Simulation summary

cubic PbS3Ti [No. 221] by PBEsol => volume per atom 21 Å3/atom
tetragonal InPS4 [No. 82] by PBE => volume per atom 26 Å3/atom [experiment: volume = 23.87 Å³/atom (diffraction)]
Zr3Ge3N8 [R3], +1.6% biaxial strain in the (0001) plane by PBEsol => computed E_gap 1.0 eV
monoclinic AlGa3In2N6 [No. 8], +3% biaxial strain in the (001) plane by PBEsol => longest Ga bond length in the first coordination shell 2.054 Å, strain along the (001) plane normal -2.424 %
cubic CaO3Ti [No. 221] by LDA => VRH Poisson's ratio 0.261, polycrystalline P-wave velocity 9.412 km/s, transverse wave speed cT in a polycrystalline solid 5.351 km/s, θD^el 794.8 K [experiment: CaO3Ti (Pnma): Debye temperature = 750 K (calorimetric, from low-temperature heat capacity); CaO3Ti (perovskite, Pnma): Poisson's ratio = 0.25, longitudinal speed of sound = 8.84 km/s (isotropic aggregate), transverse speed of sound = 5.07 km/s (isotropic aggregate value)]
monoclinic MgO2Zn [No. 8], +4.5% uniaxial strain along [010], other dimensions held by BLYP => electron effective mass m* 0.26 m_0
orthorhombic Ag2CrTa2 [No. 69], at 7.5 GPa by PBEsol => a-axis lattice constant 3.621 Å, lattice parameter b 4.152 Å, unit cell dimension c 21.20 Å, density 13.12 g/cm^3, average nearest-neighbor distance 2.718 Å
magnesiochromite (Cr2MgO4), -2.4% uniaxial strain along [111], other dimensions held by PBEsol (remark: not the ground state) => net magnetization 0.9 Bohr magnetons per atom